First-principles data

[PBE0] Na2MnGe2Se6 [I4/mcm] (remark: in its own antiferromagnetic order): magnetic moment = 0.0 μB/atom
[B3LYP] cubic calcium titanate [Pm-3m]: computed band gap = 3.7 eV [measured: CaTiO3 (Pnma): band gap = 3.4 eV (n-type)]
[r²SCAN+rVV10] 3R-copper aluminum oxide: cohesive energy = 5.72 eV per atom
[r²SCAN+rVV10] Tl2CdSnSe4 [I-42m]: volume = 28 Å³/atom
[optB86b-vdW] C14 HfMn2 [P63/mmc]: spin moment of Hf = 0.08 μB, spin moment of Mn = 0.96 μB
[r²SCAN] phenacite (beryllium silicate): cohesive energy = 6.36 eV per atom
[r²SCAN] Na2CdGe2Se6 [Cc]: volume = 28 Å³/atom [measured: volume = 27.11 Å³/atom (296 K, diffraction)]
[LAK] rubidium calcium fluoride (RbCaF3) [Pm-3m]: elastic constant C33 = 132 GPa, elastic constant C44 = 20.5 GPa, elastic constant C66 = 20.5 GPa
[r²SCAN+D4] tungsten tetrachloride (WCl4) [C2/m]: lattice constant a = 11.879 Å, lattice constant b = 6.446 Å, lattice constant c = 8.147 Å, cell angle β = 131.09 degrees [measured: a = 11.782, b = 6.475, c = 8.062 Å (single crystal, single-crystal X-ray diffraction, on the paper's own axes)]
[vdW-DF3-opt2] L21 Ru2MnGa: lattice constant a = 5.949 Å [measured: a = 5.992 Å (L21, 298 K)]
[DD-RSH-CAM with spin-orbit coupling] In4(P2S6)3 [P21/c], on the r2SCAN+rVV10 structure: computed band gap = 3.0 eV
[r²SCAN+D3] vuorelainenite (MnV2O4) (remark: D3 may have made this false): magnetic moment = 0.4 μB/atom [measured: saturation moment per atom = 0.3 μB (spinel)]